## GdNiAl4 in Cmcm
PBE+U results
atomic volume: 17.5 Å³/atom

## 3C-gallium(III) phosphide, (110) in-plane biaxial strain of +2%
GFN1-xTB (tight binding) results
atomic volume: 23.2 Å³/atom
lab value: unstrained GaP (F-43m): volume = 20.24 Å³/atom (diffraction)

## In3AlSb2As2 in R3m
PET-MAD-S 1.6 (machine-learned potential) results
formation energy from the elements: -0.30 eV per atom

## PtNi3Si4 in R3, (0001) in-plane biaxial strain of -4.5%
GGA-PBE results
strain perpendicular to the (0001) plane: 6.712 %

## Ti6InAlC2 in P4/mmm
MACE-MPA-0 (machine-learned potential) results
formation energy from the elements: -0.59 eV per atom

## lithium nitrate in R-3c, uniaxial [11-20] strain of +0.5%
GGA-PBEsol results
atomic volume: 9.5 Å³/atom

## TaSbSe5 in I4mm
GGA-PBEsol results
formation energy from the elements: 0.09 eV per atom

## Ru3PtPdNi in Pmm2
PET-OMat-S (machine-learned potential) results
atomic volume: 13.9 Å³/atom

## Cd2BeS3 in P3m1
GGA-PBEsol results
atomic volume: 21.1 Å³/atom

## ordered ZnS0.5Se0.5 in P3m1, +1.5% uniaxial deformation along [11-20], cell otherwise fixed
Stillinger-Weber (force field) results
remark: without LO-TO splitting
highest Γ-point phonon frequency: 440 cm⁻¹

## selenium in P3121, uniaxial [0001] strain of +2%
optB88-vdW results
E_strained − E_unstrained: 1.928 meV atom⁻¹
tension-positive uniaxial stress: 1.142 GPa

## NbMoCr2N2 in P4mm
GGA-PBE results
theoretical density: 8.100 g/cm³
average nearest-neighbor distance ⟨d_NN⟩: 2.049 Å
lattice parameter a: 2.998 Å
c: 7.317 Å
avg. NN distance at the Mo site (5 neighbors): 2.165 Å